Formula; Space group; Case; Method; Remark; Result; experimental value
ordered Sn0.5Ge0.5F4; C2/m; -; PBE+D3(BJ); -; "minimum distance from Sn to its nearest neighbors 1.893 Å; distance from tin to the furthest atom in its first coordination sphere 2.084 Å"; -
CoNiCu2; Imm2; -; EAM (force field); -; average volume per atom 11.5 Å³ per atom; -
laffittite (AgHgAsS3); -; +1.6% biaxial strain in (010), no Poisson relaxation; HSE06@PBE; -; calculated E_gap 2.13 eV; unstrained AgHgAsS3 (Cc): optical gap 1.9 eV (at an unstated temperature)
TaMoSn2S8; Pmm2; -; r2SCAN+D3(BJ); -; electronic DOS in a window of about ±0.4 eV centered on the Fermi energy 0.324 states/eV per atom; -
Sr2N; R-3m; -; PET-OMAD-S (machine-learned potential); -; average volume per atom 30.5 Å³ per atom; -
VNbCP; P-6m2; -2.4% biaxial strain in (10-10), no Poisson relaxation; MS2; doubtful: the k-mesh, or the interpolation on it, may be too coarse; electronic DOS in a window of about ±0.2 eV centered on the Fermi energy 0.336 states/eV per atom; -
Ta2WPtSi4; Pm; +1.5% uniaxial strain along [010], other dimensions held; PBEsol; -; electronic DOS in a window of about ±0.2 eV centered on the Fermi energy 0.596 states/eV per atom; -
CdGeP2 chalcopyrite; -; -; r2SCAN; -; "cell length a 5.761 Å; c-axis lattice parameter 10.83 Å; crystal density 4.564 g/cm3; ⟨dNN⟩ 2.393 Å; minimum distance from Cd to its nearest neighbors 2.566 Å; distance from cadmium to the furthest atom in its first coordination sphere 2.566 Å"; a = 5.741, c = 10.775 Å (chalcopyrite, 298 K), density 4.48 g/cm³ (chalcopyrite)
h-BN; P63/mmc; -; r2SCAN+rVV10; -; average volume per atom 8.8 Å³ per atom; volume 9.04 Å³/atom (diffraction)
MgCr2O4; I41/amd; under biaxial strain of +1% in the (001) plane; rigid-ion Morse (force field); -; average volume per atom 10.6 Å³ per atom; unstrained MgCr2O4 (I41/amd): volume 10.31 Å³/atom (diffraction)
LiAlHf2O6; P4/mmm; -; PBEsol; -; calculated E_gap 0.00 eV; -
Na6SiWO8; P2; +1% biaxial strain in the (100) plane; PBEsol; -; "elastic strain energy 0.957 meV atom⁻¹; average in-plane stress (tensile positive) 1.294 GPa"; -